First-principles data

| crystal | symmetry | case | method | volume per atom [A^3/atom] | lab value |
|---|---|---|---|---|---|
| orthorhombic CoRhAs | No. 62 | - | PBE | 13.2 | volume 12.99 Å³/atom (diffraction) |
| trigonal Ni<sub>2</sub>NCl | No. 156 | - | RPBE | 14.1 | - |
| Ni3Ge2 | P-6m2 | - | PBEsol | 12.7 | - |
| tetragonal TiSnBa<sub>2</sub>O<sub>6</sub> | No. 123 | (001) plane strained biaxially by +1.6% | PBE | 14.2 | - |
| rhombohedral In<sub>2</sub>BiLaO<sub>6</sub> | No. 155 | - | PBEsol | 13.9 | - |
| Pb2FeTaO6 | P4/mmm | -1% biaxial strain in the (100) plane | MACE-MPA-0 (machine-learned potential) | 13.1 | - |
| trigonal MoHf<sub>5</sub>CN<sub>5</sub> | No. 156 | at a pressure of 8 GPa | r2SCAN | 11.2 | - |
| hexagonal In<sub>4</sub>O<sub>4</sub>SeS | No. 187 | (0001) plane strained biaxially by -0.5% | LDA | 14.8 | - |
| trigonal Zn<sub>2</sub>MgO<sub>3</sub> | No. 156 | at a pressure of 4 GPa | SevenNet-0 (machine-learned potential) | 12.0 | - |
| one-dimensional long-period superstructure Cu<sub>3</sub>Pd | No. 123 | - | PBEsol | 12.2 | Cu3Pd (P4mm): volume 12.61 Å³/atom (diffraction) |
| monoclinic Ti<sub>7</sub>HfSi<sub>7</sub>Ge | No. 6 | (001) plane strained biaxially by +3% | PET-OMat-S (machine-learned potential) | 16.1 | - |
| rhombohedral LaBiO<sub>3</sub> | No. 161 | at a pressure of 5 GPa | CHGNet 0.3.0 (machine-learned potential) | 16.2 | - |
| tetragonal Ni<sub>3</sub>Pd<sub>3</sub>FeMn | No. 115 | (100) plane strained biaxially by -0.8% | PET-OMat-S (machine-learned potential) | 13.0 | - |
| B2 RuAl | Pm-3m | -1.5% uniaxial strain along [001] | PBEsol | 13.1 | unstrained RuAl (Pm-3m): volume 13.39 Å³/atom (diffraction) |
| WSnO4 | Cmmm | - | PET-OMAD-S (machine-learned potential) | 11.9 | WSnO4 (Pnna): volume 13.65 Å³/atom (diffraction) |
| monoclinic NiCoMn<sub>2</sub> | No. 10 | (001) plane strained biaxially by +2.4% | SevenNet-0 (machine-learned potential) | 11.0 | - |
| hexagonal Mn<sub>2</sub>SbAs | No. 187 | - | SevenNet-l3i5 (machine-learned potential) | 18.0 | - |
| RuCo2NiSi8 | P2/m | - | SevenNet-l3i5 (machine-learned potential) | 13.5 | - |
| Ba2VNbO6 | P4/mmm | - | PBEsol | 13.0 | - |
| ordered Ba0.5Ca0.5TiO3 | P4/mmm, no. 123 | biaxial ε_∥ = +1.5%, (001) plane | PBEsol | 12.3 | - |
| trigonal Ga<sub>2</sub>AlIn<sub>3</sub>N<sub>6</sub> | No. 157 | - | GFN1-xTB (tight binding) | 14.9 | - |
| cubic AlMo<sub>6</sub>Ge | No. 200 | - | PBE | 15.3 | - |
| alpha-GaAsO<sub>4</sub> | - | (10-10) plane strained biaxially by +0.8% | PBEsol | 14.0 | unstrained GaAsO4 (P3121): volume 13.63 Å³/atom (293 K, diffraction) |
| orthorhombic Sn<sub>2</sub>BiKO<sub>6</sub> | No. 38 | under uniaxial strain of +1% in the [010] direction | SevenNet-0+D3(BJ) (machine-learned potential) | 13.9 | - |